Ni2GeSi [Pmc21], [001] axis strained uniaxially by +1%; MACE-MPA-0 (machine-learned potential); energy relative to the unstrained structure 0.492 meV/atom; axial stress under uniaxial loading (tensile positive) 1.225 GPa
platinum(IV) selenide (PtSe2), sheet; hybrid DFT (HSE06); E_vac − E_VBM 6.18 eV
sphalerite zinc monoselenide; PET-OMat-S (machine-learned potential); modulus of rigidity (Hill average) 27.78 GPa; polycrystalline Young's modulus (Hill) 71.46 GPa; elastic stiffness coefficient c11 79.02 GPa; elastic stiffness coefficient c12 44.01 GPa; elastic stiffness coefficient c44 37.87 GPa; vs observed: shear modulus 28.9 GPa (polycrystal, ultrasonic pulse-echo overlap), Young's modulus 71 GPa (298 K, Irtran 4), C11 80.96 GPa (single crystal), C12 48.8 GPa (cubic, 293 K), C44 40.7 GPa (cubic, single crystal, 298 K)
delta3-molybdenum mononitride; DFT-PBEsol; volume per atom 9.8 Å^3/atom; vs observed: volume 10.01 Å³/atom (diffraction)
GaAl2P3 [P3m1], -1.5% biaxial strain in the (11-20) plane, other dimensions held; HSE06@PBE; calculated band gap 2.11 eV
Cu2SSe [P3m1], under biaxial strain of -2% in the (100) plane; revPBE; calculated band gap 0.00 eV
nickel beryllide (NiBe) [Pm-3m]; revPBE; volume per atom 9.1 Å^3/atom
ZrVN2 [P-3m1], (0001)-plane biaxial strain: -4.5%, cell clamped out of plane; DFT (LDA); density of states within about 0.2 eV of the Fermi energy 0.574 states/eV per atom; Fermi velocity averaged over the Fermi surface 3.733 10⁵ m/s